DFT results

With HSEsol, we obtain for chalcopyrite silver gallium sulfide (I-42d, tetragonal) a volume of 21.0 Å³ per atom. When AgGaS2 (I-42d) is measured, the volume is 21.15 Å³/atom (diffraction).
With HSEsol, we obtain for Ba(IO3)2·H2O (C2/c, monoclinic) a calculated band gap of 5.21 eV.